Measurements on unstrained MoS2 (R3m) find a volume of 17.61 Å³/atom (diffraction). Calculations on 3R-MoS2 [R3m] (+0.5% biaxial strain in the (0001) plane) with PBE+D3(BJ) yield an atomic volume of 17.3 Å^3/atom.
Experiment gives LaCuO2 (R-3m) a volume of 18.10 Å³/atom (diffraction). With PET-OMat-S (machine-learned potential), we obtain for delafossite LaCuO2 [R-3m] an atomic volume of 18.3 Å^3/atom.
With DFT-LDA, we obtain for luzonite-type In0.75Ga0.25As [P-43m] an atomic volume of 26.1 Å^3/atom.
Calculations on Sn3CuO4 [P4mm] with rVV10 yield an atomic volume of 17.3 Å^3/atom.